formula; symmetry; functional; volume [Å³ per atom]; experiment
perovskite caesium cadmium fluoride; -; DFT (PBE); 18.9; -
Ni(VO)2(PO4)2; No. 14; r2SCAN+U; 11.2; -
Pb2MgF6; No. 44; HSE06 hybrid DFT; 14.2; -
TiIF3; P4/nmm; r2SCAN+D4; 19.0; -
CoVO4; No. 109; r2SCAN+U; 9.2; -
LiCoBO3; No. 2; r2SCAN+U; 9.7; -
Gd3HgB; Pm-3m; r2SCAN meta-GGA; 26.0; -
SmSI-type hafnium chloronitride; -; r2SCAN+rVV10; 16.9; -
Rb2NaVO4; No. 11; r2SCAN meta-GGA; 17.6; -
Lu2FeGa6; Fm-3m; DFT (PBE); 17.8; -
ZrTi2Ru; P4/nmm; DFT (PBEsol); 16.6; -
SrLaV2O6; No. 225; r2SCAN meta-GGA; 11.6; -
TlSbO2; No. 15; HSE06+D3; 19.4; -
CoAsO4; No. 152; r2SCAN+U; 14.4; -
CaSnCl4; No. 12; HSE06+D3; 28.0; -
silicon(IV) fluoride; No. 217; r2SCAN+rVV10; 14.4; volume 15.83 Å³/atom (diffraction)
GeAsH; No. 156; r2SCAN+rVV10; 20.2; -
CeCo3Al6; Pmma; r2SCAN meta-GGA; 15.1; -
Co3Fe6Ga3O16; No. 6; r2SCAN+U; 10.6; -
KNdTe2; Fd-3m; DFT (PBE); 37.8; KNdTe2 (R-3m): volume 36.97 Å³/atom (diffraction)
PtBrCl; Cm; r2SCAN+rVV10; 24.6; -
stannite-type CZGeS; -; r2SCAN meta-GGA; 18.5; -
Rb2PdI4Br2; No. 139; HSEsol; 36.1; -
RbYSe2; No. 166; HSEsol; 29.7; -